Calculated properties

V2CuO6 (C2/c, No. 15) by r²SCAN+U => highest spin moment in any atom-centred sphere 0.73 μB; vs experimental value: V2CuO6 (P-1): ordered moment 0.72 μB (for Cu, assuming one of two possible magnetic structures, extrapolated to 0 K, by neutron diffraction, on a powder)
Ga6VTi5 (Immm, No. 71) by r²SCAN => highest spin moment in any atom-centred sphere 1.05 μB
TiLiRb2Sb2 (Ibam, No. 72) by r²SCAN+rVV10 => highest spin moment in any atom-centred sphere 0.97 μB
FeAl2S4 (I-42m) by r²SCAN => highest spin moment in any atom-centred sphere 3.28 μB
GaMnRu2 (P4/mmm, No. 123) by r²SCAN => highest spin moment in any atom-centred sphere 3.17 μB
EuIn2Se2S2 (Cccm) by r²SCAN+rVV10 => highest spin moment in any atom-centred sphere 6.87 μB
CuCaF5 (C2/c, No. 15) by r²SCAN => highest spin moment in any atom-centred sphere 1.19 μB, total energy of the lowest non-AM ordering minus that of the lowest AM ordering -1.3 meV per magnetic atom
CrF3 (Fd-3m) by r²SCAN+U => highest spin moment in any atom-centred sphere 2.40 μB; vs experimental value: CrF3 (rhombohedral VF3 type, R-3c): ordered moment 3 μB (for Cr, neutron diffraction)
Ti6CBr12 (P-1, No. 2) by r²SCAN+U+rVV10 => highest spin moment in any atom-centred sphere 0.97 μB
UCs2S2F2 (C2/m, No. 12) by r²SCAN+rVV10 => highest spin moment in any atom-centred sphere 1.63 μB
IrCrCaO6 (P-31c, No. 163) by r²SCAN => highest spin moment in any atom-centred sphere 1.58 μB
Ti3Zn2MgO8 (C2/m, No. 12) by r²SCAN+U => highest spin moment in any atom-centred sphere 0.61 μB, total energy of the lowest non-AM ordering minus that of the lowest AM ordering -19 meV per magnetic atom
SnZrMnO6 (P4_2nm, No. 102) by r²SCAN+U => highest spin moment in any atom-centred sphere 2.65 μB, total energy of the lowest non-AM ordering minus that of the lowest AM ordering -5.9 meV per magnetic atom
FeNb6P2 (P-62m, No. 189) by r²SCAN => highest spin moment in any atom-centred sphere 1.04 μB
NbZnF6 (P312, No. 149) by r²SCAN => highest spin moment in any atom-centred sphere 0.48 μB
RhEuSiN (P4/nmm, No. 129) by r²SCAN => highest spin moment in any atom-centred sphere 6.48 μB